Computed values

According to DFT (PBEsol), chalcopyrite lithium aluminum telluride has a cell volume per atom of 29.5 Å³/atom.

At the DFT (PBE) level, BaMg4 in I4/mmm shows a cell volume per atom of 32.7 Å³/atom.

At the PET-OMat-S (machine-learned potential) level, yttrium sesquicarbide (Y2C3) in I-43d shows a cell volume per atom of 14.0 Å³/atom.

According to r2SCAN meta-GGA, Ga5As4Sb in R3m has a cell volume per atom of 24.0 Å³/atom.

According to r2SCAN+D3(BJ)+SOC, B3 silver bromide has a cell volume per atom of 29.8 Å³/atom. In the lab, AgBr (Fm-3m) shows a volume of 24.04 Å³/atom (diffraction).

At the DFT (PBEsol) level, Zr4Hf2CB5 in P3m1 (-1% uniaxial strain along [0001]) shows a cell volume per atom of 13.8 Å³/atom.

At the PET-OMat-S (machine-learned potential) level, Sc7Mg in P-6m2 (+1.2% biaxial strain in the (0001) plane) shows a cell volume per atom of 24.9 Å³/atom.

At the rigid-ion Morse (force field) level, zinc orthostannate (Zn2SnO4) in Pbam shows a cell volume per atom of 11.4 Å³/atom.

At the PBE+D3(BJ) level, SiTeO4 in Cmmm shows a cell volume per atom of 11.3 Å³/atom.

At the PET-OMat-S (machine-learned potential) level, NiFeB in Ima2 (at 16 GPa) shows a cell volume per atom of 8.4 Å³/atom.

According to SevenNet-l3i5 (machine-learned potential), Ni4FeNd in P-6m2 (at 4 GPa) has a cell volume per atom of 13.9 Å³/atom.

At the SevenNet-l3i5 (machine-learned potential) level, Al3GaIn2N3As3 in Cm shows a cell volume per atom of 18.6 Å³/atom.

At the PET-OMat-S (machine-learned potential) level, NiSi in Pmmn (+1.5% uniaxial strain along [010]) shows a cell volume per atom of 11.6 Å³/atom. When unstrained NiSi (Pnma) is measured, the volume is 12.10 Å³/atom (diffraction).

According to r2SCAN+rVV10, YN in P-6m2 has a cell volume per atom of 14.6 Å³/atom. Measurements on YN (Fm-3m) find a volume of 14.65 Å³/atom (diffraction).

According to rigid-ion Morse (force field), MgZnO2 in Pmmn (+3.6% uniaxial strain along [001]) has a cell volume per atom of 9.5 Å³/atom.

According to DFT (PBEsol), Hf2ZrBa3O9 in P4/mmm has a cell volume per atom of 14.5 Å³/atom.

According to MEAM (force field), Fe3Co in Cmmm (-0.75% uniaxial strain along [001]) has a cell volume per atom of 11.5 Å³/atom.

At the r2SCAN meta-GGA level, kyanite (Al2SiO5) (-3% uniaxial strain along [001]) shows a cell volume per atom of 9.0 Å³/atom. When unstrained Al2SiO5 (P-1) is measured, the volume is 9.19 Å³/atom (diffraction).

At the DFT (PBE) level, W2VNb in Cm shows a cell volume per atom of 15.9 Å³/atom.

At the rVV10 level, MoWO6 in P2_1/m (+1% biaxial strain in the (001) plane) shows a cell volume per atom of 12.9 Å³/atom.

At the PET-OMat-S (machine-learned potential) level, Al2GaInN4 in P-42m (-0.8% uniaxial strain along [001]) shows a cell volume per atom of 12.1 Å³/atom.

At the revPBE level, MgCu3O4 in Cm (at 5 GPa) shows a cell volume per atom of 11.8 Å³/atom.

At the r2SCAN meta-GGA level, Pt2MoNb in Pm shows a cell volume per atom of 15.8 Å³/atom.

At the DFT (PBE) level, NbTa2CN2 in Pm (+0.75% uniaxial strain along [010]) shows a cell volume per atom of 11.9 Å³/atom.

According to DFT-LDA, NbZrN2 in P-6m2 (+3% biaxial strain in the (0001) plane) has a cell volume per atom of 11.3 Å³/atom.

According to DFT-LDA, stannite HgCu2GeS4 (+2.25% biaxial strain in the (001) plane) has a cell volume per atom of 19.5 Å³/atom. Experimentally, unstrained HgCu2GeS4 (I-42m) has a volume of 19.84 Å³/atom (diffraction).

According to DFT-LDA, PtCs2C2 in P-3m1 has a cell volume per atom of 26.9 Å³/atom. In the lab, PtCs2C2 (P-3m1) shows a volume of 28.71 Å³/atom (diffraction).

According to DFT (PBE), ZrMoO5 in Pm has a cell volume per atom of 14.1 Å³/atom.

According to PBE+D3(BJ), GaIn3Te4 in P3m1 has a cell volume per atom of 33.8 Å³/atom.

At the DFT (PBEsol) level, CaTiO3 in P4mm (remark: doubtful: it relaxed to a cell whose proportions differ from the given one's by over 8%) shows a cell volume per atom of 11.7 Å³/atom. Measurements on CaTiO3 (Pnma) find a volume of 11.18 Å³/atom (298 K, diffraction).

According to SevenNet-0 (machine-learned potential), TiZrHf2O8 in Pmm2 (at 10 GPa) has a cell volume per atom of 10.4 Å³/atom.

According to DFT (PBEsol), Al2NP in R3m (+0.8% uniaxial strain along [1-100]) has a cell volume per atom of 15.0 Å³/atom.